When ordered Ga$_{0.5}$Al$_{0.5}$Sb in P3m1 (+0.5% uniaxial strain along [1-100]) is calculated with HSE06@PBE, the calculated minimum direct energy gap is 0.786 eV.
We ran PET-OMat-S (machine-learned potential) on TiPb$_{2}$TaO$_{6}$ in Pmm2 and found that its wavenumber of the lowest-lying optical phonon at the Brillouin zone centre (negative if imaginary) is 12.82 cm-1.
When NiAs-type molybdenum mononitride is calculated with PBE+D3(BJ), the formation energy per atom is -0.52 eV/atom. Experiment gives MoN (phase not stated) a formation enthalpy of -70 kJ/mol.
When LaLuO$_{3}$ (lanthanum lutetium oxide) in P3m1 is calculated with RPBE (remark: doubtful), the direction-averaged hole mass m$_{h}$ (harmonic mean) is 1.166 m_0.
We ran r2SCAN meta-GGA on CdP$_{2}$ (cadmium diphosphide) in I4$_{1}$22 (+1.5% shear strain between [110] and [001]) and found that its calculated bandgap is 0.98 eV. As measured, unstrained CdP2 (P43212) has a band gap of 2.02 eV (single crystal, 293 K).
When MgAl$_{2}$ZrO$_{6}$ in P4/mmm is calculated with DFT-LDA, the mean atomic volume is 9.3 Å³ per atom.
We ran r2SCAN meta-GGA on Pb2Si in Imm2 (+1.5% uniaxial strain along [100], other dimensions held) and found that its ⟨d$_{NN}$⟩ is 2.749 Å, its smallest first-neighbour distance of lead is 2.697 Å and its longest Pb bond length in the first coordination shell is 3.006 Å.
When a sheet of ZrS2 (+2.4% uniaxial strain in its plane, at right angles to a shortest lattice vector) is calculated with GGA-PBEsol, the ionization potential is 6.36 eV.